RuCu3Al4 (P4/mmm, #123) / BLYP (remark: doubtful: it includes the strain energy of another functional's geometry) / ΔHf -0.3 eV per atom
ordered Sn1.5Ge1.5Pb (R3m, #160) / PET-MAD-S 1.6 (machine-learned potential) (remark: without LO-TO splitting) / highest optical phonon frequency at Γ 241 1/cm
C2H9N5S7 (P-1) / rVV10 / atomic volume 13 Å³ per atom
TiSi3C4 (Amm2, #38) / MACE-MPA-0 (machine-learned potential) / bulk modulus 186 GPa
C10H6In2F4N4 (C2/m, #12) / HSE06+D3 / atomic volume 13 Å³ per atom
alpha-Ti (P63/mmc) / DFT-PBEsol / C13 82.42 GPa / C33 200.3 GPa / C44 41.81 GPa / Poisson's ratio νH in the Hill approximation 0.333 / speed of sound (longitudinal, polycrystalline) 6.120 km/s / transverse sound velocity vt of the polycrystalline aggregate 3.065 km/s [expt.: C13 = 69 GPa (hcp), C33 = 180.7 GPa (hcp, single crystal, 298 K), C44 = 46 GPa (hexagonal, single crystal), Poisson's ratio = 0.35 (298 K), longitudinal speed of sound = 6.07 km/s (polycrystal, 295 K), transverse speed of sound = 3125 m/s (298 K)]
TaZnAl2 (P4/mmm, #123) / DFT-PBEsol / speed of sound (longitudinal, polycrystalline) 5.433 km/s / transverse sound velocity vt of the polycrystalline aggregate 3.102 km/s / Debye temperature (elastic) 415.0 K
Re3Ir (Pm-3m, #221) / hybrid DFT (HSE06) / atomic volume 14 Å³ per atom
Ga4AlP3As2 (Imm2, #44) / PET-OMAD-S (machine-learned potential) / Debye temperature (elastic) 371.6 K
MgHCl (P63/mmc, #194), +0.75% biaxial strain in the (11-20) plane / DFT (r2SCAN) / CBM effective mass 0.43 m0
CoCd (P6/mmm), spins parallel / BLYP / density of states N(E) averaged over approximately EF ± 0.2 eV 0.816 states/eV per atom / near-EF spin polarization -56.12 % / largest atomic spin magnetic moment 1.453 μB
FeRu3Al12 (Amm2, #38), -1.5% biaxial strain in the (001) plane / DFT (r2SCAN) / longest Al–neighbour distance in the first coordination sphere 2.551 Å / relative change in the (001) interplanar spacing 0.879 %
TaRhCoZn (F-43m) / WC / lowest ω_opt(Γ) (< 0 if imaginary) 169.8 1/cm
Cu3Al2InSe6 (C2, #5) / r2SCAN+D3(BJ) / ΔHf -0.5 eV per atom
TiAgB (P-3m1) / TPSS (remark: doubtful: it includes the strain energy of another functional's geometry) / ΔHf -0.5 eV per atom
ordered W0.5Mo0.5Te2 (Amm2, #38) / rev-vdW-DF2 / atomic volume 26 Å³ per atom
CH7N7O4 (Pc, #7), at 3 GPa / SCAN+rVV10 (remark: doubtful: the cell isn't fully relaxed) / atomic volume 8 Å³ per atom [expt.: CH7N7O4 (Pc) at ambient pressure: volume = 9.59 Å³/atom (293 K, diffraction)]
V2CrGaO6 (R3, #146) / PET-OMat-S (machine-learned potential) (remark: without LO-TO splitting) / highest optical phonon frequency at Γ 656 1/cm
rock-salt SrO (Fm-3m, #225) / B3PW91 / Debye temperature (elastic) 439.1 K [expt.: Debye temperature = 438.5 K (rock salt, 296 K, from elastic constants, Hill average of single-crystal elastic constants, ultrasonic pulse)]
Nb2Co3Cu (R-3m, #166) / PBEsol+DMFT / maximum long-time d-shell magnetic moment in the paramagnetic phase 0.317 μB / highest instantaneous on-site magnetic moment of the d electrons 1.766 μB / quasiparticle mass renormalization 1.426
Zn2Cd2S2SeTe (Fmm2, #42) / Stillinger-Weber (force field) / ΔE vs. C2 order 3.469 meV atom⁻¹
BaFeSbO6 (P312, #149), spins alternating (0001) planes / DFT-PBEsol / atomic volume 14 Å³ per atom
Hf3V2C3N2 (I4/mmm, #139), on the lattice of Hf3Nb2C3N2 / DFT-PBEsol / density of states N(E) averaged over approximately EF ± 0.2 eV 0.525 states/eV per atom / shear modulus (VRH average) 150.9 GPa / E_VRH 360.8 GPa / C11 430.3 GPa / C12 117.0 GPa / C13 85.64 GPa
C3H3N3S3 (P-1, #2), at 2 GPa / HSE06+D3(BJ) (remark: doubtful: the cell may not be fully relaxed; without LO-TO splitting) / highest optical phonon frequency at Γ 3372 1/cm
Li2CdGeS4 (I-42m) / DFT-PBEsol / CBM effective mass 0.25 m0
Cu2SiSe3 (Cmc21) / hybrid DFT (HSE06) / theoretical bandgap 1.8 eV
Zr5Ru4In (P4/mmm), -2.4% uniaxial strain along [100] / DFT (r2SCAN) / atomic volume 18 Å³ per atom
stannite Cu2CdGeSe4, -2.4% uniaxial strain along [110] / DFT (r2SCAN) / a-axis length 5.708 Å / c 11.26 Å / ρ_calc 5.685 g cm⁻³ / average nearest-neighbor distance ⟨dNN⟩ 2.432 Å / distance from copper to the closest atom in its first coordination shell 2.403 Å / longest Cu–neighbour distance in the first coordination sphere 2.405 Å [expt.: unstrained Cu2CdGeSe4 (I-42m): a = 5.75 Å; unstrained Cu2CdGeSe4 (α, stannite type, I-42m): density = 5.45 g/cm³]
PbNi2F6 (P-31m) / DFT (r2SCAN) / ρ_calc 5.753 g cm⁻³ / average nearest-neighbor distance ⟨dNN⟩ 2.055 Å / a-axis length 5.259 Å / c 5.285 Å / average of the 6 shortest interatomic distances from the Ni site 2.004 Å
C6H5AsO3 (P21/m, #11), at 1 GPa / TPSS / CBM effective mass 1.96 m0
B3N2As (R32, #155), -2.25% biaxial strain in the (0001) plane / GFN1-xTB (tight binding) (remark: doubtful: it relaxed to a cell whose proportions differ from the given one's by over 8%) / atomic volume 12 Å³ per atom
PuGe2 (C2/c), +2.25% uniaxial strain along [001] / hybrid DFT (HSE06) / theoretical bandgap 0.0 eV